First-principles data

According to r²SCAN+SOC, V4WAl (P4/mmm) has an average DOS within approximately ±0.4 eV of the Fermi level of 0.907 states/eV per atom.

At the HSE03 level, CaAuMnSi2 (I-4m2, tetragonal) shows a theoretical energy band gap of 0.00 eV.

According to r²SCAN, B2AlP2As (I-4m2) has an atomic volume of 15.1 Å^3/atom.

At the PBEsol+SOC level, MnIr2 (Cmmm, orthorhombic) shows a net magnetization of 0.81 Bohr magnetons per atom.

At the GGA-PBEsol level, MgGeP2 (magnesium germanium phosphide) (P-4m2, tetragonal) shows an atomic volume of 21.8 Å^3/atom.

At the HSE06 level, CaC2-type barium peroxide (-3% biaxial strain in the (110) plane) shows an ε⊥ (normal to the (110) plane) of 2.040 %.

At the GGA-PBEsol level, GaAl2B2N5 (R3m) (-2.25% biaxial strain in the (0001) plane) shows a frequency of the lowest Γ-point optical mode (negative values denote imaginary frequencies) of 112.7 cm^-1, an average lattice thermal conductivity at 300 K of 29.03 W m⁻¹ K⁻¹, a phonon thermal conductivity perpendicular to the c-axis at 300 K of 33.71 W m⁻¹ K⁻¹ and a mean phonon thermal conductivity κph at 300 K, excluding phonon-isotope scattering of 29.60 W m⁻¹ K⁻¹.

According to r²SCAN, SnSSe (I41md, tetragonal) (+1.5% uniaxial strain along [110]) has an atomic volume of 25.6 Å^3/atom.

According to GGA-PBEsol, Ba2SrO3 (Cmcm, orthorhombic) (at 1.5 GPa) has a theoretical lowest direct band-gap energy E_dir of 2.630 eV.

At the GGA-PBEsol level, WTiSiGe3 (Amm2, orthorhombic) shows a K0 of 165 GPa.

At the GGA-PBEsol level, SrSn2Br5Cl (Cm, monoclinic) shows a K0 of 18 GPa.

At the HSE06+D3 level, epsilon-indium monoselenide (P-6m2, hexagonal) (-3% uniaxial strain along [0001], other dimensions held) shows an average nearest-neighbor distance of 2.636 Å, a minimum distance from Se to its nearest neighbors of 2.635 Å and a longest Se–neighbour distance in the first coordination sphere of 2.636 Å.

According to HSE06, VW2B2 (P4/mbm, tetragonal) has a theoretical energy band gap of 0.00 eV.

According to HISS+SOC, La4PAsSb2 (P2/m) (-1% uniaxial strain along [001]) has an average DOS within approximately ±0.2 eV of the Fermi level of 0.049 states/eV per atom, a strain energy of 0.882 meV atom⁻¹ and a uniaxial stress (+ tensile, − compressive) of -0.896 GPa.

According to GGA-PBEsol, NbPd2 (Immm, orthorhombic) has a K0 of 223 GPa.

According to PET-OMAD-S (machine-learned potential), CaCu4As2 (R-3m, rhombohedral) (remark: without LO-TO splitting) has a highest Γ-point phonon frequency of 215 cm^-1.

At the r²SCAN level, ordered In0.75Al0.25N (P-43m, cubic) (+2% biaxial strain in the (001) plane) shows a density of 6.190 g/cm^3, an average nearest-neighbor distance of 2.018 Å, a minimum distance from Al to its nearest neighbors of 1.926 Å, a longest Al–neighbour distance in the first coordination sphere of 1.926 Å and an ε⊥ (normal to the (001) plane) of -2.597 %.

According to r²SCAN, Cs4TlCl5 (I4, tetragonal) (+2.4% uniaxial strain along [100], other dimensions held) has a strain energy of 2.025 meV atom⁻¹ and a uniaxial stress (+ tensile, − compressive) of 0.630 GPa.

At the MACE-MPA-0 (machine-learned potential) level, Ga5Al2SbAs6 (R3m) (+1% uniaxial strain along [11-20]) shows an atomic volume of 24.4 Å^3/atom.

As measured, unstrained Al5C3N (P63mc) has a highest zone-centre phonon of 855 cm⁻¹ (powder, Raman backscattering). According to GGA-PBEsol, Al5C3N (P63mc) (-1% biaxial strain in the (0001) plane) (remark: without LO-TO splitting) has a highest Γ-point phonon frequency of 865 cm^-1.

According to WC, SrCdSi (P63/mmc, hexagonal) has an average DOS within approximately ±0.2 eV of the Fermi level of 0.184 states/eV per atom.

According to GGA-PBEsol, ScTi5 (P-62m, hexagonal) (on the lattice of ScHf5) (remark: doubtful) has a bulk resistivity at room temperature of 206.0 uOhm cm.

According to PET-OMat-S (machine-learned potential), Mg2SiO4 (P-3m1) (+3.6% uniaxial strain along [11-20]) has a strain energy of 4.616 meV atom⁻¹ and a uniaxial stress (+ tensile, − compressive) of 3.713 GPa.

At the HLE16 level, ZnTaVO6 (P1, triclinic) shows a direction-averaged optical dielectric constant of 3.609 and a n∞ (orientational average) of 1.900.

At the r²SCAN level, Ta2Nb4MoW5 (I4/mmm, tetragonal) shows an average DOS within approximately ±0.4 eV of the Fermi level of 0.723 states/eV per atom, a frequency of the highest optical mode at Γ in the computed cell of 246.5 cm^-1 and an E_mix (ref. TaNb2Mo3 and TaNb2W3, both P4/mmm) of -0.258 meV atom⁻¹.

According to GGA-PBEsol, Cd2Zn2Se3Te (Cm) has a CBM effective mass of 0.07 m_0.

At the r²SCAN level, Hf4SiC2S (P-6m2, hexagonal) shows a bulk resistivity at room temperature of 53.5 uOhm cm.

At the PBEsol+DMFT level, ordered MoGe0.5Si1.5 (P4/nmm, tetragonal) shows a max. long-lived d moment (PM state) of 0.052 μB, a maximum equal-time d-shell moment of 1.682 μB and a quasiparticle mass enhancement of 1.059.

At the GGA-PBEsol level, CaMgCu (P4/nmm, tetragonal) shows a K0 of 42 GPa.

Experimentally, CsAu (Pm-3m) has a volume of 38.60 Å³/atom (293 K, diffraction). At the vdW-DF-cx level, CsAu (cesium auride) (Cmcm, orthorhombic) shows an atomic volume of 37.2 Å^3/atom.

At the r²SCAN+rVV10 level, MgMoSe4 (C2/c, monoclinic) shows a frequency of the lowest Γ-point optical mode (negative values denote imaginary frequencies) of -45.65 cm^-1.

According to HSE06, Cu8Ga (I4/mmm, tetragonal) has an atomic volume of 12.3 Å^3/atom.